Simulation summary

We ran PBEsol on O6 Pb1 Sr1 Ti2 (space group Fm3̄m) (fixed BaSrTi₂O₆ cell) and found that its bulk elastic modulus is 170 GPa.
We ran PET-OMat-S (machine-learned potential) on HfTa2NbN4 (space group P-6m2) (+2.4% biaxial strain in the (0001) plane) and found that its atomic volume is 11.3 Å³ per atom.
When Ca1 P1 S1 Y1 (space group P4/mmm) (fixed CaYAsS cell) is calculated with PBEsol, the bulk elastic modulus is 64 GPa.
We ran PBEsol on N2 W1 Zr1 (space group P3̄m1) and found that its DOS near EF (about ±0.2 eV) is 0.293 states/eV per atom.
We ran revPBE on B2 LaHg and found that its atomic volume is 29.8 Å³ per atom. Experimentally, LaHg (Pm-3m) has a volume of 28.85 Å³/atom (diffraction).
When Cu₂S (copper(I) sulfide) (space group Pn3̄m) is calculated with PBEsol, the volumetric mass density is 4.570 g/cm³, the ⟨dNN⟩ is 2.110 angstrom, the unit-cell edge length a is 4.872 angstrom and the mean bond length between the S site and its 4 nearest neighbours is 2.110 angstrom. Experimentally, Cu2S (chalcocite, orthorhombic) has a density of 5.6 g/cm³.
When an atomically thin sheet of SbI₃ (antimony triiodide) is calculated with LDA, the ionization energy is 6.16 eV.
When Cs2PtCl3F3 (space group Fmm2) is calculated with optB88-vdW, the theoretical band gap is 1.73 eV.